{"compound": "LuAlS₃", "space_group": "C2/m", "method": "MACE-MPA-0 (machine-learned potential)", "remark": "without LO-TO splitting", "highest zone-center phonon [cm⁻¹]": 437}
{"compound": "SnO", "system": "sheet, +1.2% uniaxial strain along a shortest lattice vector", "method": "PET-OMAD-S (machine-learned potential)", "remark": "without LO-TO splitting", "highest zone-center phonon [cm⁻¹]": 468}
{"compound": "2H-indium monoarsenide", "method": "GFN1-xTB (tight binding)", "remark": "without LO-TO splitting", "highest zone-center phonon [cm⁻¹]": 233, "observed": "InAs (P63mc): highest zone-centre phonon 217.2 cm⁻¹ (nanostructure, 78 K, Raman scattering)"}
{"compound": "Pb₅CdS₄Se₂", "space_group": "C2/m", "method": "SevenNet-l3i5 (machine-learned potential)", "remark": "without LO-TO splitting", "highest zone-center phonon [cm⁻¹]": 219}
{"compound": "SiGe₃", "space_group": "P6̄m2", "system": "-1% [11̄00] uniaxial strain", "method": "Tersoff (force field)", "remark": "without LO-TO splitting", "highest zone-center phonon [cm⁻¹]": 500}
{"compound": "rock-salt vanadium(III) nitride", "method": "DFT (PBE)", "remark": "without LO-TO splitting", "highest zone-center phonon [cm⁻¹]": 362}
{"compound": "niobium monohydride (NbH)", "space_group": "I4/mmm", "system": "+1.5% biaxial strain in (001), no Poisson relaxation", "method": "DFT (PBEsol)", "remark": "without LO-TO splitting", "highest zone-center phonon [cm⁻¹]": 1683}
{"compound": "Sr2PdO3", "space_group": "Immm", "system": "+1% uniaxial strain along [001]", "method": "DFT (PBEsol)", "remark": "without LO-TO splitting", "highest zone-center phonon [cm⁻¹]": 653}
{"compound": "HfZrVO₆", "space_group": "P3m1", "method": "SevenNet-0 (machine-learned potential)", "remark": "without LO-TO splitting", "highest zone-center phonon [cm⁻¹]": 595}
{"compound": "PtZnGa₂", "space_group": "P3̄m1", "method": "DFT (PBE)", "remark": "without LO-TO splitting", "highest zone-center phonon [cm⁻¹]": 229}
{"compound": "Ag₂HgO₂", "space_group": "I4/mmm", "method": "DFT (PBEsol)", "remark": "without LO-TO splitting", "highest zone-center phonon [cm⁻¹]": 474}
{"compound": "rhombohedral indium(II) selenide", "system": "+1% biaxial strain in (0001), no Poisson relaxation", "method": "PBE+D3(BJ)", "remark": "without LO-TO splitting", "highest zone-center phonon [cm⁻¹]": 218, "observed": "unstrained InSe (γ (3R), R3m): highest zone-centre phonon 225 cm⁻¹ (single crystal, A1 nonpolar mode, Raman scattering)"}
{"compound": "Cd₅S₃SeTe", "space_group": "Imm2", "method": "PET-OMat-S+D3(BJ) (machine-learned potential)", "remark": "without LO-TO splitting", "highest zone-center phonon [cm⁻¹]": 270}
{"compound": "ScPd₄AuZn₂", "space_group": "R3̄m", "method": "DFT (PBE)", "remark": "without LO-TO splitting", "highest zone-center phonon [cm⁻¹]": 235}
{"compound": "cubic barium titanium oxide", "system": "+0.5% [110] uniaxial strain", "method": "DFT (r2SCAN)", "remark": "without LO-TO splitting", "highest zone-center phonon [cm⁻¹]": 472, "observed": "unstrained BaTiO3 (P4mm): highest zone-centre phonon 519 cm⁻¹ (polycrystal, Raman)"}
{"compound": "lead titanium oxide (PbTiO₃)", "space_group": "Amm2", "method": "SevenNet-0 (machine-learned potential)", "remark": "without LO-TO splitting", "highest zone-center phonon [cm⁻¹]": 576, "observed": "PbTiO3 (tetragonal perovskite, P4mm): highest zone-centre phonon 626.8 cm⁻¹ (ceramic, 300 K, unpolarised Raman)"}